Compound; Symmetry; Case; Theory; Remark; Result; experimental value
Ca2TiRuO6; I4/m; -; PBE; -; total magnetic moment per atom 0.2 Bohr magnetons per atom; -
cubic perovskite KNbO3; -; ε_biax = +2% in the (001) plane; PBEsol; -; "crystal density 4.567 g cm⁻³; average nearest-neighbor distance 2.172 Å; shortest Nb nearest-neighbour distance 1.979 Å; maximum first-shell bond length around niobium 2.033 Å; strain along the (001) plane normal -0.702 %"; unstrained KNbO3 (cubic perovskite, Pm-3m): density 4.634 g/cm³ (calculated from crystal structure)
YSc2InN4; I4/mmm, no. 139; -; optB88-vdW; -; cell volume per atom 13 Å³ per atom; -
TaMnB2; Amm2; on the lattice of VMnB2; r2SCAN; -; total magnetic moment per atom 0.4 Bohr magnetons per atom; -
NaSc2FeO6; R-3, no. 148; -; PBEsol; -; min. optical phonon freq. at Γ (imag. as negative) 156.6 cm⁻¹; -
ordered ZnSe0.5Te0.5; P3m1, no. 156; ε_biax = +1% in the (0001) plane; PBEsol; -; "cell parameter a 4.168 Å; unit-cell parameter c 6.745 Å; crystal density 5.521 g cm⁻³; average nearest-neighbor distance 2.497 Å; shortest Te nearest-neighbour distance 2.588 Å; maximum first-shell bond length around tellurium 2.627 Å"; -
W3Re; R-3m, no. 166; -; r2SCAN; doubtful: it includes the strain energy of another functional's geometry; ΔE_f 0.0 eV per atom; -
AgNiO2; R-3m, no. 166; external pressure of 5 GPa; PET-OMat-S (machine-learned potential); doubtful: it relaxed to a cell whose proportions differ from the given one's by over 8%; cell volume per atom 11 Å³ per atom; AgNiO2 (R-3m) at ambient pressure: volume 11.45 Å³/atom (diffraction)
Ge2Sb2Se2Te3; Cm, no. 8; -; MACE-MPA-0 (machine-learned potential); -; ΔE_f -0.1 eV per atom; -
Nb2CIn MAX phase; P63/mmc, no. 194; -; r2SCAN; -; ΔE_f -0.6 eV per atom; -
BaTi2Mn2O9; Pmmn, no. 59; -; PBE+U; -; total magnetic moment per atom 0.4 Bohr magnetons per atom; -
PdNi3; Cmmm, no. 65; -; MACE-MPA-0 (machine-learned potential); -; min. optical phonon freq. at Γ (imag. as negative) 100.1 cm⁻¹; -